MoSeTe (P-6m2); rev-vdW-DF2; calculated smallest direct gap: 1.058 eV
AlSc3O6 (R3), uniaxial strain ∥ [0001]: -3%; PBE; mean transverse strain: 0.686 %
TaWN2 (P4/mmm); PBE (remark: doubtful); mean Fermi velocity: 6.897 10⁵ m/s
2H-SiC (P63mc), uniaxial strain ∥ [0001]: -1.5%, transverse dimensions constant; WC; hole mass (harmonic mean over directions): 0.622 m_e; energy relative to the unstrained cell: 4.148 meV/atom; uniaxial stress, positive in tension: -8.414 GPa; vs lab value: unstrained SiC (α, P63mc): hole mass 1 m_e (weighted average)
β1-PdZn, uniaxial strain ∥ [001]: +1.6%; r²SCAN (remark: doubtful; without LO-TO splitting); highest zone-center phonon frequency: 194 cm-1
HfO2 (Pa-3); PBEsol; shear modulus (Hill average): 107.9 GPa; Young's modulus (Hill average): 284.1 GPa; elastic constant C11: 423.2 GPa; elastic constant C12: 176.5 GPa; elastic constant C44: 98.63 GPa; vs lab value: HfO2 (P21/c): shear modulus 109.2 GPa (powder, sonic resonance at room temperature), Young's modulus 283.6 GPa (powder, sonic resonance at room temperature)
alpha-GeTe, (0001) in-plane biaxial strain of -2.4%, no out-of-plane cell relaxation; MACE-MPA-0 (machine-learned potential) (remark: without LO-TO splitting); highest zone-center phonon frequency: 131 cm-1; vs lab value: unstrained GeTe (rhombohedral, R3m): highest zone-centre phonon 140 cm⁻¹ (A1 mode, Raman)
Ni3Fe3Sn2 (P-6m2); PBEsol; formation energy: -0.1 eV/atom
In5P4As (I-4), at 4 GPa; GFN1-xTB (tight binding); volume: 25 Å³/atom
MgRu6As2P2 (Amm2); PBE; longest distance from Mg to its first shell of neighbours: 2.991 Å
marcasite-type RuP2 (Pnnm), -1.5% biaxial strain in the (100) plane; HSE06@PBE; calculated band gap: 0.8 eV; vs lab value: unstrained RuP2 (Pnnm): optical gap 0.8 eV (300 K, direct)
PtS2, 2D sheet; r²SCAN; mean electron effective mass: 0.39 m_e
delta-TiH2 (Fm-3m), +2.4% uniaxial strain along [111], other dimensions held; PBEsol; density of states within about 0.2 eV of the Fermi level: 0.546 states/eV per atom; mean Fermi velocity: 1.868 10⁵ m/s; energy relative to the unstrained cell: 1.216 meV/atom; uniaxial stress, positive in tension: 3.214 GPa
D1a MoNi4, (001)-plane biaxial strain: +1%; PBE; volume: 12 Å³/atom; vs lab value: unstrained MoNi4 (I4/m): volume 11.66 Å³/atom (diffraction)
ordered W0.5Mo0.5Te2 (P-6m2), (0001)-plane biaxial strain: -3%; rev-vdW-DF2; lattice constant a: 3.429 Å; lattice constant c: 14.31 Å; density: 9.006 g/cm³; mean distance to the nearest neighbour: 2.718 Å; shortest distance from Mo to its first shell of neighbours: 2.714 Å; longest distance from Mo to its first shell of neighbours: 2.714 Å
GeF2 (Fm-3m); PBE (remark: doubtful: it includes the strain energy of another functional's geometry); energy relative to the Pnma structure: 119.7 meV/atom